Computed values

According to PBE, Hg2O in Pn-3m (on the lattice of Ag2O) (remark: doubtful; without LO-TO splitting) has a top optical phonon of 496 cm⁻¹.
According to WC, zinc-blende ZnS in F4̄3m has a volume of 20 Å³ per atom. In the lab, ZnS (F-43m) shows a volume of 19.78 Å³/atom (diffraction).
According to EAM (force field), NiCuAl in P3m1 (remark: doubtful: it relaxed to a cell whose proportions differ from the given one's by over 8%) has a volume of 13 Å³ per atom.
According to r²SCAN+D3(BJ)-ATM, YGa3O6 in R3 (remark: doubtful) has a hole mass (harmonic mean over directions) of 2.767 m_e.